Computed values

orthorhombic F1 N1 Zn2 (Pna2_1); DFT (r2SCAN); frequency of the strongest Raman-active phonon 90 1/cm; Raman peak area percent (strongest line) 29; Raman scattering efficiency of the most intense mode 140 ×10⁻⁹ per cm per sr; Raman scattering efficiency integrated over the whole spectrum 470 ×10⁻⁹ per cm per sr; mean ε∞ 3.38
antifluorite Mg2C; DFT (r2SCAN); frequency of the strongest Raman-active phonon 381 1/cm; Raman peak area percent (strongest line) 100; Raman scattering efficiency of the most intense mode 130 ×10⁻⁹ per cm per sr; Raman scattering efficiency integrated over the whole spectrum 130 ×10⁻⁹ per cm per sr; mean ε∞ 7.74
quartz-type BAsO4; DFT (r2SCAN); frequency of the strongest Raman-active phonon 1018 1/cm; Raman peak area percent (strongest line) 25; Raman scattering efficiency of the most intense mode 140 ×10⁻⁹ per cm per sr; Raman scattering efficiency integrated over the whole spectrum 550 ×10⁻⁹ per cm per sr; mean ε∞ 3.07
alpha-MnAs; DFT (r2SCAN); frequency of the strongest Raman-active phonon 156 1/cm
berlinite (AlPO4) (P3121); DFT (r2SCAN); frequency of the strongest Raman-active phonon 224 1/cm; Raman peak area percent (strongest line) 27; Raman scattering efficiency of the most intense mode 21 ×10⁻⁹ per cm per sr; Raman scattering efficiency integrated over the whole spectrum 80 ×10⁻⁹ per cm per sr; mean ε∞ 2.32 [experiment: electronic permittivity 2.32 (in the basal plane, optical value quoted from Weber's handbook)]
Co2MnSn (Fm-3m); DFT (r2SCAN); frequency of the strongest Raman-active phonon 221 1/cm
monoclinic ordered Sr0.75Ca0.25SnO3 (Pm); DFT (r2SCAN); frequency of the strongest Raman-active phonon 292 1/cm; Raman peak area percent (strongest line) 26; Raman scattering efficiency of the most intense mode 38 ×10⁻⁹ per cm per sr; Raman scattering efficiency integrated over the whole spectrum 150 ×10⁻⁹ per cm per sr; mean ε∞ 3.98
monoclinic B2 Be2 Ca1 F1 Na1 O6 (Cc); DFT (r2SCAN); frequency of the strongest Raman-active phonon 995 1/cm; Raman peak area percent (strongest line) 23; Raman scattering efficiency of the most intense mode 9.7 ×10⁻⁹ per cm per sr; Raman scattering efficiency integrated over the whole spectrum 43 ×10⁻⁹ per cm per sr; mean ε∞ 2.55
orthorhombic Na2 Pd1 Se2 (Cmc2_1); DFT (r2SCAN); frequency of the strongest Raman-active phonon 190 1/cm; Raman peak area percent (strongest line) 24; Raman scattering efficiency of the most intense mode 2200 ×10⁻⁹ per cm per sr; Raman scattering efficiency integrated over the whole spectrum 9300 ×10⁻⁹ per cm per sr; mean ε∞ 7.27
trigonal Ba3 Ge6 N4 O9 (P3); DFT (r2SCAN); frequency of the strongest Raman-active phonon 827 1/cm; Raman peak area percent (strongest line) 14; Raman scattering efficiency of the most intense mode 68 ×10⁻⁹ per cm per sr; Raman scattering efficiency integrated over the whole spectrum 490 ×10⁻⁹ per cm per sr; mean ε∞ 3.46
cubic Ni1 Sb1 Y1 (F-43m); DFT (r2SCAN); frequency of the strongest Raman-active phonon 166 1/cm; Raman peak area percent (strongest line) 92; Raman scattering efficiency of the most intense mode 12000 ×10⁻⁹ per cm per sr; Raman scattering efficiency integrated over the whole spectrum 13000 ×10⁻⁹ per cm per sr; mean ε∞ 16.68
tetragonal Ge1 In1 O6 Sb1 (P4_2nm); DFT (r2SCAN); frequency of the strongest Raman-active phonon 628 1/cm; Raman peak area percent (strongest line) 27; Raman scattering efficiency of the most intense mode 62 ×10⁻⁹ per cm per sr; Raman scattering efficiency integrated over the whole spectrum 230 ×10⁻⁹ per cm per sr; mean ε∞ 4.19
orthorhombic O10 Sn3 Ti2 (Cmm2); DFT (r2SCAN); frequency of the strongest Raman-active phonon 428 1/cm; Raman peak area percent (strongest line) 19; Raman scattering efficiency of the most intense mode 140 ×10⁻⁹ per cm per sr; Raman scattering efficiency integrated over the whole spectrum 780 ×10⁻⁹ per cm per sr; mean ε∞ 5.03
hexagonal Ge1 Li8 O6 (P6_3cm); DFT (r2SCAN); frequency of the strongest Raman-active phonon 766 1/cm; Raman peak area percent (strongest line) 40; Raman scattering efficiency of the most intense mode 53 ×10⁻⁹ per cm per sr; Raman scattering efficiency integrated over the whole spectrum 130 ×10⁻⁹ per cm per sr; mean ε∞ 2.76
trigonal Mo1 S2 Se4 W2 (P3m1); r²SCAN+rVV10 and r²SCAN; frequency of the strongest Raman-active phonon 254 1/cm; Raman peak area percent (strongest line) 31; Raman scattering efficiency of the most intense mode 1200 ×10⁻⁹ per cm per sr; Raman scattering efficiency integrated over the whole spectrum 3900 ×10⁻⁹ per cm per sr; mean ε∞ 11.25
tetragonal Al2 Mg1 Te4 (I-42m); r²SCAN+rVV10 and r²SCAN; frequency of the strongest Raman-active phonon 102 1/cm; Raman peak area percent (strongest line) 56; Raman scattering efficiency of the most intense mode 2700 ×10⁻⁹ per cm per sr; Raman scattering efficiency integrated over the whole spectrum 4900 ×10⁻⁹ per cm per sr; mean ε∞ 6.39